When Pb4SbAsBr2 in I-4m2 (+4.5% biaxial strain in the (001) plane) is calculated with MS0, the atomic volume is 35 A^3/atom.

We ran EAM (force field) on PdCo2Fe5 in I-4m2 (+1.5% biaxial strain in the (001) plane) and found that its atomic volume is 12 A^3/atom.

When WScN3 in R3c is calculated with vdW-DF3-opt1, the atomic volume is 11 A^3/atom.

When MgAu3 in I4/mmm is calculated with BEEF-vdW, the atomic volume is 18 A^3/atom. In the lab, MgAu3 (Cmcm) shows a volume of 16.92 Å³/atom (diffraction).

We ran DFT-r2SCAN on LiCa2AgCl6 in R3 (at 1.5 GPa) and found that its atomic volume is 24 A^3/atom.

We ran BEEF-vdW on Al4NP2Sb in Amm2 and found that its atomic volume is 20 A^3/atom.

When ordered Ba0.5Sr0.5CoO3 in P-6m2 is calculated with DFT-PBEsol, the atomic volume is 12 A^3/atom.

We ran DFT-r2SCAN on ZnPt3Mn2 in P-3m1 (remark: not the ground state) and found that its atomic volume is 15 A^3/atom.

We ran MACE-MPA-0 (machine-learned potential) on Ga2Co5Mn in I4/mmm and found that its atomic volume is 12 A^3/atom.

We ran DFT-PBEsol on In3Rh in P42/mnm and found that its atomic volume is 22 A^3/atom.

We ran HSE06+D3(BJ) on C12H8N2Se4 in P-1 and found that its atomic volume is 12 A^3/atom.

When Pb2GeTe3 in Immm is calculated with SOGGA, the atomic volume is 30 A^3/atom.

When RuIrCu2Al2 in Fmm2 is calculated with DFT-r2SCAN, the atomic volume is 13 A^3/atom.

We ran DFT-PBEsol on In3MgBa in I-4m2 (at 1 GPa) and found that its atomic volume is 28 A^3/atom.

We ran r2SCAN+D3(BJ) on GaInTe3 in R3m and found that its atomic volume is 29 A^3/atom.

We ran DFT-HSE06 on Cu2CdSiTe4 in Ama2 and found that its atomic volume is 28 A^3/atom.

We ran GFN1-xTB (tight binding) on ordered In0.2Al0.8As0.8Sb0.2 in I-4m2 (+0.8% biaxial strain in the (001) plane) and found that its atomic volume is 23 A^3/atom.

When Sb4S3 in R-3m (+2% biaxial strain in the (0001) plane) is calculated with BEEF-vdW, the atomic volume is 28 A^3/atom.

When Pd3V in Fmmm (-1% biaxial strain in the (001) plane) is calculated with MEAM (force field), the atomic volume is 14 A^3/atom. Measurements on unstrained Pd3V (I4/mmm) find a volume of 14.34 Å³/atom (diffraction).

When Mn4FePtNi4 in P4mm (+1.6% biaxial strain in the (001) plane) is calculated with DFT-HSE06, the atomic volume is 13 A^3/atom.

We ran mBEEF on Cs2SbF6 in Fm-3m and found that its atomic volume is 23 A^3/atom.

We ran PET-MAD-S 1.6 (machine-learned potential) on Mo3Nb2Ta in P2/m (-0.5% biaxial strain in the (001) plane) and found that its atomic volume is 17 A^3/atom.

We ran PET-OMat-S (machine-learned potential) on AlB2-type TiB2 in P6/mmm and found that its atomic volume is 9 A^3/atom. As measured, it has a volume of 8.55 Å³/atom (diffraction).

We ran DFT-r2SCAN on Ag2AuPdSi6 in P2 and found that its atomic volume is 17 A^3/atom.

When Pb3Te4 in C2/m is calculated with vdW-DF2, the atomic volume is 41 A^3/atom.

We ran SevenNet-l3i5 (machine-learned potential) on Rb3SbBr6 in Fm-3m (at 6 GPa) and found that its atomic volume is 35 A^3/atom.

When Al4Te3O3 in Cm is calculated with DFT-PBEsol, the atomic volume is 21 A^3/atom.

When GaRuCl6 in R-3 (+1.5% biaxial strain in the (0001) plane) is calculated with DFT-PBEsol, the atomic volume is 21 A^3/atom.

When KF in Fm-3m is calculated with CHGNet 0.3.0 (machine-learned potential), the atomic volume is 20 A^3/atom. When KF (Fm-3m) is measured, the volume is 19.11 Å³/atom (diffraction).

We ran r2SCAN+rVV10 on GeSb4S7 in P-3m1 and found that its atomic volume is 23 A^3/atom.

When C8H6O4S2W in P-1 (at 3 GPa) is calculated with r2SCAN+D3(BJ) (remark: doubtful: the cell isn't fully relaxed), the atomic volume is 11 A^3/atom. In the lab, C8H6O4S2W (P-1) at ambient pressure shows a volume of 13.60 Å³/atom (100 K, diffraction).

We ran DFT-PBEsol on Hf4CoNi3Ge4 in I-42m (-1% biaxial strain in the (001) plane) and found that its atomic volume is 15 A^3/atom.